{"formula": "Pd2RuIrGe2", "sg": "P-6m2", "xc": "DFT (PBEsol)", "D_calc [g/cm^3]": 12.61, "average nearest-neighbor distance ⟨d_NN⟩ [Å]": 2.541, "a-axis lattice constant [Å]": 4.242, "unit cell dimension c [Å]": 5.503, "average nearest-neighbor distance at the 11-coordinate Ir site [Å]": 2.704}
{"formula": "Sc2LaAlO6", "sg": "R3", "xc": "DFT (PBE)", "D_calc [g/cm^3]": 4.759, "average nearest-neighbor distance ⟨d_NN⟩ [Å]": 2.032, "a-axis lattice constant [Å]": 5.425, "unit cell dimension c [Å]": 14.45, "average nearest-neighbor distance at the 6-coordinate La site [Å]": 2.547}
{"formula": "Ta3NbN4", "sg": "C2/m", "xc": "r2SCAN meta-GGA", "D_calc [g/cm^3]": 13.48, "average nearest-neighbor distance ⟨d_NN⟩ [Å]": 2.206, "a-axis lattice constant [Å]": 10.24, "b [Å]": 5.914, "unit cell dimension c [Å]": 7.607, "conventional unit-cell parameter β [°]": 132.3}
{"formula": "NaCuBr2", "sg": "P4/mmm", "xc": "DFT (PBE)", "D_calc [g/cm^3]": 4.447, "average nearest-neighbor distance ⟨d_NN⟩ [Å]": 2.837, "a-axis lattice constant [Å]": 4.027, "unit cell dimension c [Å]": 5.674, "average nearest-neighbor distance at the 6-coordinate Br site [Å]": 2.844}
{"formula": "AgMgBO3", "sg": "P63/mmc", "xc": "DFT (PBEsol)", "D_calc [g/cm^3]": 5.055, "average nearest-neighbor distance ⟨d_NN⟩ [Å]": 1.698, "a-axis lattice constant [Å]": 5.100, "unit cell dimension c [Å]": 5.571, "average nearest-neighbor distance at the 8-coordinate Ag site [Å]": 2.610}
{"formula": "CsBaClI2", "sg": "P4/mmm", "xc": "DFT (PBE)", "D_calc [g/cm^3]": 3.317, "average nearest-neighbor distance ⟨d_NN⟩ [Å]": 3.472, "a-axis lattice constant [Å]": 6.851, "unit cell dimension c [Å]": 5.966, "average nearest-neighbor distance at the 6-coordinate Ba site [Å]": 3.278}
{"formula": "TiTaN2", "sg": "P4/mmm", "xc": "DFT (PBEsol)", "D_calc [g/cm^3]": 10.75, "average nearest-neighbor distance ⟨d_NN⟩ [Å]": 2.141, "a-axis lattice constant [Å]": 3.044, "unit cell dimension c [Å]": 4.283, "average nearest-neighbor distance at the 6-coordinate Ta site [Å]": 2.149}
{"formula": "cubic perovskite PbTiO3", "case": "started as Pmmm", "xc": "DFT (PBE)", "D_calc [g/cm^3]": 8.064, "average nearest-neighbor distance ⟨d_NN⟩ [Å]": 2.148, "a-axis lattice constant [Å]": 3.966, "minimum nearest-neighbour distance for Pb [Å]": 2.805, "lab value": "a = 3.96 Å (cubic perovskite); PbTiO3 (P4mm): density = 7.94 g/cm³"}
{"formula": "rorisite (CaFCl)", "sg": "P4/nmm", "xc": "DFT (PBEsol)", "D_calc [g/cm^3]": 3.144, "average nearest-neighbor distance ⟨d_NN⟩ [Å]": 2.531, "a-axis lattice constant [Å]": 3.845, "unit cell dimension c [Å]": 6.756, "average nearest-neighbor distance at the 4-coordinate Ca site [Å]": 2.333, "lab value": "a = 3.89, c = 6.81 Å (rorisite)"}
{"formula": "alpha-PbF2", "sg": "Pnma", "xc": "rev-vdW-DF2", "D_calc [g/cm^3]": 8.441, "average nearest-neighbor distance ⟨d_NN⟩ [Å]": 2.455, "a-axis lattice constant [Å]": 6.454, "b [Å]": 3.893, "unit cell dimension c [Å]": 7.680, "average nearest-neighbor distance at the 2-coordinate Pb site [Å]": 2.458, "lab value": "density = 8.24 g/cm³ (α, orthorhombic), a = 6.427, b = 3.891, c = 7.636 Å (diffraction, on the paper's own axes)"}
{"formula": "InAl3O6", "sg": "Cm", "xc": "DFT (PBEsol)", "D_calc [g/cm^3]": 4.535, "average nearest-neighbor distance ⟨d_NN⟩ [Å]": 1.860, "a-axis lattice constant [Å]": 12.94, "b [Å]": 2.995, "unit cell dimension c [Å]": 5.590, "conventional unit-cell parameter β [°]": 99.43}
{"formula": "Ga2O3", "sg": "R-3", "xc": "DFT (PBEsol)", "D_calc [g/cm^3]": 6.104, "average nearest-neighbor distance ⟨d_NN⟩ [Å]": 1.918, "a-axis lattice constant [Å]": 5.040, "unit cell dimension c [Å]": 13.91, "minimum nearest-neighbour distance for Ga [Å]": 1.899, "lab value": "Ga2O3 (α, R-3c): density = 6.48 g/cm³ (293 K)"}